{"compound": "Mg6SeTe5", "space_group": "P3m1", "method": "MACE-MPA-0 (machine-learned potential)", "shear modulus (Hill average) [GPa]": 12.70, "Young's modulus (Hill average) [GPa]": 34.33, "elastic constant C11 [GPa]": 59.26, "elastic constant C12 [GPa]": 30.14, "elastic constant C13 [GPa]": 26.09, "elastic constant C33 [GPa]": 64.52}
{"compound": "cubic Sn3Y", "method": "MACE-MPA-0 (machine-learned potential)", "shear modulus (Hill average) [GPa]": 18.09, "Young's modulus (Hill average) [GPa]": 49.36, "elastic constant C11 [GPa]": 73.11, "elastic constant C12 [GPa]": 54.14, "elastic constant C44 [GPa]": 27.83, "Poisson's ratio (Hill average)": 0.364}
{"compound": "Ti2Si3C5", "space_group": "P3m1", "method": "SevenNet-0 (machine-learned potential)", "shear modulus (Hill average) [GPa]": 59.86, "Young's modulus (Hill average) [GPa]": 164.1, "elastic constant C11 [GPa]": 322.6, "elastic constant C12 [GPa]": 148.4, "elastic constant C13 [GPa]": 144.5, "elastic constant C33 [GPa]": 383.4}
{"compound": "GaInSb2", "space_group": "Cm", "system": "ordered P1 structure", "method": "MACE-MPA-0 (machine-learned potential)", "shear modulus (Hill average) [GPa]": 21.28, "Young's modulus (Hill average) [GPa]": 55.11, "Poisson's ratio (Hill average)": 0.295, "Vickers hardness (empirical estimate) [GPa]": 3.213, "longitudinal speed of sound in a polycrystal [km/s]": 3.676, "transverse speed of sound in a polycrystal [km/s]": 1.983}
{"compound": "SnCdCa2S4", "space_group": "P4/mmm", "method": "PET-OMAD-S (machine-learned potential)", "shear modulus (Hill average) [GPa]": 32.63, "Young's modulus (Hill average) [GPa]": 83.41, "elastic constant C11 [GPa]": 136.7, "elastic constant C12 [GPa]": 23.64, "elastic constant C13 [GPa]": 26.59, "elastic constant C33 [GPa]": 136.8}
{"compound": "InScN2", "space_group": "P4/mmm", "method": "GGA-PBE", "shear modulus (Hill average) [GPa]": 111.5, "Young's modulus (Hill average) [GPa]": 276.6, "elastic constant C11 [GPa]": 354.6, "elastic constant C12 [GPa]": 66.98, "elastic constant C13 [GPa]": 120.2}
{"compound": "AlInSbAs", "space_group": "Pmm2", "system": "cell parameters taken from InGaSbAs", "method": "PET-MAD-S 1.6 (machine-learned potential)", "shear modulus (Hill average) [GPa]": 26.13, "Young's modulus (Hill average) [GPa]": 67.59, "Poisson's ratio (Hill average)": 0.293, "longitudinal speed of sound in a polycrystal [km/s]": 4.266, "transverse speed of sound in a polycrystal [km/s]": 2.307, "elastic Debye temperature [K]": 250.6}
{"compound": "Cd6S4SeTe", "space_group": "P3m1", "method": "Stillinger-Weber (force field)", "shear modulus (Hill average) [GPa]": 33.97, "Young's modulus (Hill average) [GPa]": 84.96, "elastic constant C11 [GPa]": 103.4, "elastic constant C12 [GPa]": 35.17, "elastic constant C13 [GPa]": 31.21, "elastic constant C33 [GPa]": 108.8}
{"compound": "ZnCdSe2", "space_group": "P3m1", "method": "PET-OMAD-S (machine-learned potential)", "shear modulus (Hill average) [GPa]": 19.92, "Young's modulus (Hill average) [GPa]": 53.35, "elastic constant C11 [GPa]": 80.34, "elastic constant C12 [GPa]": 43.21, "elastic constant C13 [GPa]": 37.84, "elastic constant C33 [GPa]": 101.2}
{"compound": "silicon", "method": "DFT-LDA", "shear modulus (Hill average) [GPa]": 61.69, "Young's modulus (Hill average) [GPa]": 151.6, "elastic constant C11 [GPa]": 155.4, "elastic constant C12 [GPa]": 61.98, "elastic constant C44 [GPa]": 74.31, "observed": "shear modulus 63.7 GPa (300 K, sqrt(C44(C11-C12)/2) from single-crystal constants), Young's modulus 165 GPa (single crystal, whisker), C11 165.7 GPa (cubic, single crystal), C12 64 GPa (single crystal, 300 K), C44 79.6 GPa (cubic, single crystal, 298 K)"}
{"compound": "Zn2SSe", "space_group": "P-4m2", "method": "GGA-PBEsol", "shear modulus (Hill average) [GPa]": 31.51, "Young's modulus (Hill average) [GPa]": 82.49, "elastic constant C11 [GPa]": 122.7, "elastic constant C12 [GPa]": 34.49, "elastic constant C13 [GPa]": 58.87}
{"compound": "Ge7C", "space_group": "P3m1", "method": "PET-OMAD-S (machine-learned potential)", "shear modulus (Hill average) [GPa]": 42.68, "Young's modulus (Hill average) [GPa]": 107.7, "elastic constant C11 [GPa]": 127.9, "elastic constant C12 [GPa]": 49.23, "elastic constant C13 [GPa]": 39.94, "elastic constant C33 [GPa]": 166.8}
{"compound": "Ge3N4", "space_group": "P31c", "method": "PET-OMAD-S (machine-learned potential)", "shear modulus (Hill average) [GPa]": 87.41, "Young's modulus (Hill average) [GPa]": 224.0, "elastic constant C11 [GPa]": 291.6, "elastic constant C12 [GPa]": 115.5, "elastic constant C13 [GPa]": 101.4, "elastic constant C33 [GPa]": 314.6, "observed": "Ge3N4 (Fd-3m): shear modulus 188 GPa (laser ultrasonics)"}
{"compound": "mercury sulfide", "space_group": "P6_3mc", "system": "initial symmetry P63mc, configuration 2", "method": "PET-OMat-S (machine-learned potential)", "shear modulus (Hill average) [GPa]": 16.61, "Young's modulus (Hill average) [GPa]": 44.64, "elastic constant C11 [GPa]": 71.30, "elastic constant C12 [GPa]": 40.32, "elastic constant C13 [GPa]": 30.99, "elastic constant C33 [GPa]": 82.54}
{"compound": "hexagonal tungsten disilicide", "method": "GGA-PBE", "shear modulus (Hill average) [GPa]": 147.5, "Young's modulus (Hill average) [GPa]": 361.9, "elastic constant C11 [GPa]": 423.4, "elastic constant C12 [GPa]": 79.06, "elastic constant C13 [GPa]": 143.1, "elastic constant C33 [GPa]": 411.9, "observed": "WSi2 (I4/mmm): shear modulus 204 GPa, Young's modulus 468 GPa"}
{"compound": "GeSSe", "space_group": "P3m1", "method": "PET-MAD-S 1.6+D3(BJ) (machine-learned potential)", "shear modulus (Hill average) [GPa]": 19.74, "Young's modulus (Hill average) [GPa]": 50.84, "elastic constant C11 [GPa]": 128.6, "elastic constant C12 [GPa]": 56.28, "elastic constant C13 [GPa]": 12.01, "elastic constant C33 [GPa]": 34.43}